DFT results

TiLi2S3 (space group R-3, no. 148) was studied in PET-MAD, harmonic, on a structure that the potential relaxed and DFT didn't, where its frequency of the softest zone-centre optic mode with a machine-learning interatomic potential (negative when imaginary) equals 87 cm-1, its ML-potential frequency of the top Gamma-point phonon excluding the LO shift equals 429 cm-1, its phonon ω_min over cell-doubling q (ML potential, < 0 if imaginary) equals 10 cm-1, its wavenumber of the largest imaginary mode from a machine-learned force field (written as negative, 0 if absent) equals 0 cm-1, its maximum phonon frequency (machine-learning potential) equals 440 cm-1 and its first moment of the normalised phonon DOS from a machine-learned potential equals 233 cm-1.

Within a learned potential, harmonic, on a structure that the potential relaxed and DFT didn't, ReTaB (space group Pmma, no. 51) is found to have a frequency of the softest zone-centre optic mode with a machine-learning interatomic potential (negative when imaginary) of 89 cm-1, a ML-potential frequency of the top Gamma-point phonon excluding the LO shift of 605 cm-1, a phonon ω_min over cell-doubling q (ML potential, < 0 if imaginary) of 49 cm-1, a wavenumber of the largest imaginary mode from a machine-learned force field (written as negative, 0 if absent) of 0 cm-1, a maximum phonon frequency (machine-learning potential) of 657 cm-1 and a first moment of the normalised phonon DOS from a machine-learned potential of 285 cm-1.

Within a learned potential, harmonic, on a structure that the potential relaxed and DFT didn't, Pb3PtBa (space group I4mm, no. 107) (element: Ba) is found to have a frequency of the softest zone-centre optic mode with a machine-learning interatomic potential (negative when imaginary) of 39 cm-1, a ML-potential frequency of the top Gamma-point phonon excluding the LO shift of 141 cm-1, a phonon ω_min over cell-doubling q (ML potential, < 0 if imaginary) of 22 cm-1, a wavenumber of the largest imaginary mode from a machine-learned force field (written as negative, 0 if absent) of 0 cm-1, a maximum phonon frequency (machine-learning potential) of 148 cm-1 and a first moment of the normalised phonon DOS from a machine-learned potential of 81 cm-1.

Ga19Pt8Sc3 (space group P63/mmc, no. 194) (element: Sc) was studied in a learned potential, harmonic, on a structure that the potential relaxed and DFT didn't, where its frequency of the softest zone-centre optic mode with a machine-learning interatomic potential (negative when imaginary) equals 40 cm-1, its ML-potential frequency of the top Gamma-point phonon excluding the LO shift equals 265 cm-1, its phonon ω_min over cell-doubling q (ML potential, < 0 if imaginary) equals 23 cm-1, its wavenumber of the largest imaginary mode from a machine-learned force field (written as negative, 0 if absent) equals 0 cm-1, its maximum phonon frequency (machine-learning potential) equals 266 cm-1 and its first moment of the normalised phonon DOS from a machine-learned potential equals 150 cm-1.

Within a learned potential, harmonic, on a structure that the potential relaxed and DFT didn't, W5V4O25 (space group I4/m, no. 87) is found to have a frequency of the softest zone-centre optic mode with a machine-learning interatomic potential (negative when imaginary) of -141 cm-1, a phonon ω_min over cell-doubling q (ML potential, < 0 if imaginary) of -141 cm-1, a wavenumber of the largest imaginary mode from a machine-learned force field (written as negative, 0 if absent) of -141 cm-1 and a maximum phonon frequency (machine-learning potential) of 1119 cm-1.

Within a learned potential, harmonic, on a structure that the potential relaxed and DFT didn't, spinel In2MgO4 (space group Fd-3m, no. 227) is found to have a frequency of the softest zone-centre optic mode with a machine-learning interatomic potential (negative when imaginary) of 89 cm-1, a ML-potential frequency of the top Gamma-point phonon excluding the LO shift of 612 cm-1, a phonon ω_min over cell-doubling q (ML potential, < 0 if imaginary) of 79 cm-1, a wavenumber of the largest imaginary mode from a machine-learned force field (written as negative, 0 if absent) of 0 cm-1, a maximum phonon frequency (machine-learning potential) of 657 cm-1 and a first moment of the normalised phonon DOS from a machine-learned potential of 352 cm-1.

Fe3Li2Na4P4O16 (space group I-42d, no. 122) was studied in a learned potential, harmonic, on a structure that the potential relaxed and DFT didn't, where its frequency of the softest zone-centre optic mode with a machine-learning interatomic potential (negative when imaginary) equals 43 cm-1, its ML-potential frequency of the top Gamma-point phonon excluding the LO shift equals 1139 cm-1, its phonon ω_min over cell-doubling q (ML potential, < 0 if imaginary) equals 46 cm-1, its wavenumber of the largest imaginary mode from a machine-learned force field (written as negative, 0 if absent) equals 0 cm-1, its maximum phonon frequency (machine-learning potential) equals 1143 cm-1 and its first moment of the normalised phonon DOS from a machine-learned potential equals 436 cm-1.

Mo11Sc9Ge4Si12 (space group Pm, no. 6) (element: Ge) was studied in a learned potential, harmonic, on a structure that the potential relaxed and DFT didn't, where its frequency of the softest zone-centre optic mode with a machine-learning interatomic potential (negative when imaginary) equals 83 cm-1, its ML-potential frequency of the top Gamma-point phonon excluding the LO shift equals 432 cm-1, its phonon ω_min over cell-doubling q (ML potential, < 0 if imaginary) equals 50 cm-1, its wavenumber of the largest imaginary mode from a machine-learned force field (written as negative, 0 if absent) equals 0 cm-1, its maximum phonon frequency (machine-learning potential) equals 435 cm-1 and its first moment of the normalised phonon DOS from a machine-learned potential equals 253 cm-1.

VAlO4 (space group C2/m, no. 12) was studied in a learned potential, harmonic, on a structure that the potential relaxed and DFT didn't, where its frequency of the softest zone-centre optic mode with a machine-learning interatomic potential (negative when imaginary) equals 147 cm-1, its ML-potential frequency of the top Gamma-point phonon excluding the LO shift equals 986 cm-1, its phonon ω_min over cell-doubling q (ML potential, < 0 if imaginary) equals 89 cm-1, its wavenumber of the largest imaginary mode from a machine-learned force field (written as negative, 0 if absent) equals 0 cm-1, its maximum phonon frequency (machine-learning potential) equals 1074 cm-1 and its first moment of the normalised phonon DOS from a machine-learned potential equals 462 cm-1.

Gd2O3 (space group C2/m, no. 12) was studied in a learned potential, harmonic, on a structure that the potential relaxed and DFT didn't, where its frequency of the softest zone-centre optic mode with a machine-learning interatomic potential (negative when imaginary) equals 52 cm-1, its ML-potential frequency of the top Gamma-point phonon excluding the LO shift equals 593 cm-1, its phonon ω_min over cell-doubling q (ML potential, < 0 if imaginary) equals 27 cm-1, its wavenumber of the largest imaginary mode from a machine-learned force field (written as negative, 0 if absent) equals -17 cm-1 and its maximum phonon frequency (machine-learning potential) equals 593 cm-1. Experiment gives Gd2O3 (Ia-3) a highest zone-centre phonon of 569 cm⁻¹ (powder, Raman).

Be2Co3Ge2 (space group R-3m, no. 166) was studied in a learned potential, harmonic, on a structure that the potential relaxed and DFT didn't, where its frequency of the softest zone-centre optic mode with a machine-learning interatomic potential (negative when imaginary) equals 126 cm-1, its ML-potential frequency of the top Gamma-point phonon excluding the LO shift equals 463 cm-1, its phonon ω_min over cell-doubling q (ML potential, < 0 if imaginary) equals 78 cm-1, its wavenumber of the largest imaginary mode from a machine-learned force field (written as negative, 0 if absent) equals 0 cm-1, its maximum phonon frequency (machine-learning potential) equals 466 cm-1 and its first moment of the normalised phonon DOS from a machine-learned potential equals 269 cm-1.

V5ReN3 (space group Cm) was studied in a learned potential, harmonic, on a structure that the potential relaxed and DFT didn't, where its frequency of the softest zone-centre optic mode with a machine-learning interatomic potential (negative when imaginary) equals 146 cm-1, its ML-potential frequency of the top Gamma-point phonon excluding the LO shift equals 709 cm-1, its phonon ω_min over cell-doubling q (ML potential, < 0 if imaginary) equals 95 cm-1, its wavenumber of the largest imaginary mode from a machine-learned force field (written as negative, 0 if absent) equals 0 cm-1, its maximum phonon frequency (machine-learning potential) equals 711 cm-1 and its first moment of the normalised phonon DOS from a machine-learned potential equals 366 cm-1.

NbCrO4 (space group P21212, no. 18) was studied in a learned potential, harmonic, on a structure that the potential relaxed and DFT didn't, where its frequency of the softest zone-centre optic mode with a machine-learning interatomic potential (negative when imaginary) equals 117 cm-1, its ML-potential frequency of the top Gamma-point phonon excluding the LO shift equals 825 cm-1, its phonon ω_min over cell-doubling q (ML potential, < 0 if imaginary) equals 64 cm-1, its wavenumber of the largest imaginary mode from a machine-learned force field (written as negative, 0 if absent) equals 0 cm-1, its maximum phonon frequency (machine-learning potential) equals 829 cm-1 and its first moment of the normalised phonon DOS from a machine-learned potential equals 401 cm-1.

Within a learned potential, harmonic, on a structure that the potential relaxed and DFT didn't, TaRb3SeS3 (space group R3m, no. 160) is found to have a frequency of the softest zone-centre optic mode with a machine-learning interatomic potential (negative when imaginary) of 43 cm-1, a ML-potential frequency of the top Gamma-point phonon excluding the LO shift of 428 cm-1, a phonon ω_min over cell-doubling q (ML potential, < 0 if imaginary) of -24 cm-1, a wavenumber of the largest imaginary mode from a machine-learned force field (written as negative, 0 if absent) of -24 cm-1 and a maximum phonon frequency (machine-learning potential) of 437 cm-1.

LiGe2Br5 (space group C2/m, no. 12) was studied in a learned potential, harmonic, on a structure that the potential relaxed and DFT didn't, where its frequency of the softest zone-centre optic mode with a machine-learning interatomic potential (negative when imaginary) equals 30 cm-1, its ML-potential frequency of the top Gamma-point phonon excluding the LO shift equals 278 cm-1, its phonon ω_min over cell-doubling q (ML potential, < 0 if imaginary) equals 15 cm-1, its wavenumber of the largest imaginary mode from a machine-learned force field (written as negative, 0 if absent) equals -10 cm-1 and its maximum phonon frequency (machine-learning potential) equals 298 cm-1.

Within a learned potential, harmonic, on a structure that the potential relaxed and DFT didn't, Ga5PtYGe (space group P4mm, no. 99) (element: Y) is found to have a frequency of the softest zone-centre optic mode with a machine-learning interatomic potential (negative when imaginary) of 11 cm-1, a ML-potential frequency of the top Gamma-point phonon excluding the LO shift of 274 cm-1, a phonon ω_min over cell-doubling q (ML potential, < 0 if imaginary) of -25 cm-1, a wavenumber of the largest imaginary mode from a machine-learned force field (written as negative, 0 if absent) of -25 cm-1 and a maximum phonon frequency (machine-learning potential) of 274 cm-1.